BaCr2As2 (I4/mmm): calculated and measured properties

### Debye temperature
| source | value | notes |
|---|---|---|
| expt. | 268 K | ThCr2Si2 type tetragonal, calorimetric, specific heat |
| DFT-r2SCAN | 268 K | calculated |

### Lattice constant a
| source | value | notes |
|---|---|---|
| expt. | 3.95 Å | ThCr2Si2 type tetragonal, 2 K, powder neutron diffraction |
| expt. | 3.967 Å | Guinier powder XRD |
| DFT-PBE | 3.967 Å | calculated |

### Band gap
| source | value | notes |
|---|---|---|
| expt. | 0 eV | a metal, no gap |
| DFT-PBE | 0.00 eV | calculated |
| RPBE | 0.00 eV | calculated |
| r²SCAN+rVV10 | 0.00 eV | calculated |
| DFT-r2SCAN | 0.00 eV | calculated |
| DFT (LDA) | 0.00 eV | calculated |
| DFT-PBEsol | 0.00 eV | calculated |
| optB88-vdW | 0.00 eV | calculated |

### Lattice constant c
| source | value | notes |
|---|---|---|
| expt. | 13.632 Å | ThCr2Si2-type tetragonal |
| expt. | 13.605 Å | ThCr2Si2 type tetragonal, 2 K, powder neutron diffraction |
| expt. | 13.6 Å | tetragonal ThCr2Si2 type, literature experimental lattice parameter |
| DFT-PBE | 13.7 Å | calculated |

### Resistivity at 300 K
| source | value | notes |
|---|---|---|
| expt. | 136 μΩ cm | ThCr2Si2 type tetragonal, single crystal, in the basal plane, 300 K, electrical transport |
| DFT-PBEsol | 67 μΩ cm | calculated |